{"compound": "Cd2PbS3", "space_group": "C2/c", "method": "PET-OMAD-S (machine-learned potential)", "cell volume per atom [Å³/atom]": 21.6}
{"compound": "C7H7NO2Te4", "space_group": "P2_1/c", "method": "rVV10", "cell volume per atom [Å³/atom]": 14.6}
{"compound": "C4H12P10S8", "space_group": "P-1", "system": "at 2 GPa", "method": "MACE-MPA-0+D3(BJ) (machine-learned potential)", "cell volume per atom [Å³/atom]": 14.5}
{"compound": "AlAgS2", "space_group": "P3m1", "system": "-1% uniaxial strain along [11-20]", "measured": "unstrained AlAgS2 (P3m1): volume = 18.14 Å³/atom (diffraction)", "method": "PET-OMat-S (machine-learned potential)", "remark": "doubtful: this method may have relaxed the cell to another structure than the given one", "cell volume per atom [Å³/atom]": 18.7}